formula  space group  system  theory  remark  result  experiment
Fe2TiSb  Fm-3m  (311) surface  r2SCAN  -  workfunction 3.78 eV  -
Ni<sub>4</sub>Ti<sub>2</sub>P<sub>3</sub>  Pm  -  r2SCAN+rVV10  -  average volume per atom 11.9 A^3/atom  -
WC-type ruthenium monoboride  -  -  r2SCAN+DMFT at 600 K with a fixed double counting  -  DMFT magnetic-ion character of the band-edge states (lesser of the two edge values, 0 if there is no gap or a broad band defines it) 0.00 %  -
GaCu<sub>3</sub>O<sub>3</sub>  P1  -  r2SCAN  -  density 6.66 g cm⁻³; energy relative to competing phases 37 meV atom⁻¹; cohesive energy (E<sub>coh</sub>) 4.34 eV per atom; density of states at the Fermi energy 0.07 per eV per atom  -
Cr<sub>3</sub>Hf<sub>3</sub>Si<sub>3</sub>H<sub>2</sub>  Pmmn  (032) surface  r2SCAN  -  surface formation energy 1.68 J/m²  -
Sm<sub>4</sub>Ba<sub>3</sub>O<sub>9</sub>  R3  -  r2SCANh  4f levels left out  computed electronic band gap E<sub>g</sub> with SOC included 4.74 eV  -
MnFe2IrO6  C2/m  -  r2SCAN+U  -  magnetic moment 0.00 Bohr magnetons per atom  -
AlBe<sub>2</sub>O<sub>2</sub>N  R3m  O-on-N antisite defect (O<sub>N</sub>)  the study of a defect (r2SCAN, against HSE06's band edges)  -  ΔH<sub>f</sub> of the defect at E<sub>F</sub> = E<sub>VBM</sub> + E<sub>g</sub>/2 in its most favorable growth limit 1.33 eV  -
GaHfN  P3m1  -  r2SCAN  -  density 10.43 g cm⁻³; energy relative to competing phases 361 meV atom⁻¹; cohesive energy (E<sub>coh</sub>) 5.58 eV per atom; density of states at the Fermi energy 0.30 per eV per atom  -
Na3CrF4  Pm-3m  -  r2SCAN+U  -  average volume per atom 12.8 A^3/atom  -
mercury(II) fluoride (HgF<sub>2</sub>)  Cmce  (131) surface  r2SCAN  -  surface formation energy 0.33 J/m²  -
NbLaO<sub>3</sub>  Pma2  -  r2SCAN  -  density 6.56 g cm⁻³; cohesive energy (E<sub>coh</sub>) 7.01 eV per atom  -
Os<sub>6</sub>ReMo  P-6m2  (10-10) surface  r2SCAN  -  surface formation energy 3.33 J/m²  -
Ag<sub>2</sub>WMg  P4/nmm  -  r2SCAN  -  density 10.19 g cm⁻³; energy relative to competing phases 55 meV atom⁻¹; cohesive energy (E<sub>coh</sub>) 3.92 eV per atom; density of states at the Fermi energy 0.31 per eV per atom  -
CdPb<sub>3</sub>TeSe<sub>3</sub>  Pm-3m  -  r2SCAN+rVV10  -  density 7.84 g cm⁻³; energy relative to competing phases 115 meV atom⁻¹; cohesive energy (E<sub>coh</sub>) 3.16 eV per atom; density of states at the Fermi energy 0.09 per eV per atom  -
Ga7C  P-1  -  r2SCAN  -  average volume per atom 18.8 A^3/atom  -
Nb8C  P21  -  r2SCAN  -  average volume per atom 16.8 A^3/atom  -
Cs4Sb2IBrCl10  Cmmm  gap: HSE06, wavelength: 1550, thickness: 500  r2SCAN with independent particles and HSE06's gap, at long wavelengths  -  long-wavelength refractive index (IPA) 2.23; long-wavelength birefringence in the independent-particle approximation 0.429  -
IrBaO<sub>4</sub>  P-1  -  r2SCAN  the magnetic order is undecided  magnetic moment 0.00 Bohr magnetons per atom  -
AuZrMg<sub>2</sub>  P4<sub>2</sub>/mmc  -  r2SCAN  -  ΔE<sub>f</sub> -0.29 eV per atom  -
TaIrRuSe<sub>6</sub>  P-31c  -  r2SCAN+rVV10  -  magnetic moment 0.00 Bohr magnetons per atom  -
Al3C3Mn  No. 160  -  r2SCAN  -  average volume per atom 11.5 A^3/atom  -
CoBiGeO<sub>5</sub>  P2<sub>1</sub>/c  -  r2SCAN+U+rVV10  -  ΔE<sub>f</sub> -1.50 eV per atom  -
Ni4PdPt  P4/mmm  -  r2SCAN  -  maximum local magnetic moment 0.92 Bohr magnetons; magnetization 0.63 T; Fermi-level spin polarization magnitude 75 %; energy gain of the FM state over the most stable alternative spin configuration 10.3 meV per magnetic atom  -
ordered In<sub>0.5</sub>Ga<sub>0.5</sub>Sb<sub>2</sub>  Cmc2<sub>1</sub>  -  r2SCAN+rVV10  -  density 5.61 g cm⁻³; energy relative to competing phases 83 meV atom⁻¹; cohesive energy (E<sub>coh</sub>) 2.86 eV per atom  -
SnZn<sub>4</sub>Ge<sub>4</sub>As<sub>6</sub>Te  F-43m  (111) surface  r2SCAN  -  surface formation energy 0.60 J/m²  -
Ag<sub>3</sub>Co<sub>3</sub>Y  Cmcm  -  r2SCAN  -  average volume per atom 16.2 A^3/atom  -
CeSi<sub>2</sub>O<sub>6</sub>  P-31m  -  r2SCAN  -  ΔE<sub>f</sub> -3.14 eV per atom  -
CuFeO2  I-42d  -  r2SCAN+U  -  maximum local magnetic moment 3.65 Bohr magnetons; magnetization 0.00 T; energy gain of the FM state over the most stable alternative spin configuration -175 meV per magnetic atom  CuFeO2 (delafossite, rhombohedral, R-3m): saturation moment per atom = 1.25 μB (powder, in a saturating field, 8 K, pulsed-field magnetization); CuFeO2 (R-3m): ordered moment = 4.4 μB (for Fe, by neutron diffraction)
Ta<sub>3</sub>B  Pmmn  -  r2SCAN  -  magnetic moment 0.00 Bohr magnetons per atom  -
Mn<sub>4</sub>SiB  P3m1  -  r2SCAN  -  ΔE<sub>f</sub> -0.06 eV per atom  -
TlNbF6  Fm-3m  -  r2SCAN  -  magnetic moment 0.00 Bohr magnetons per atom  -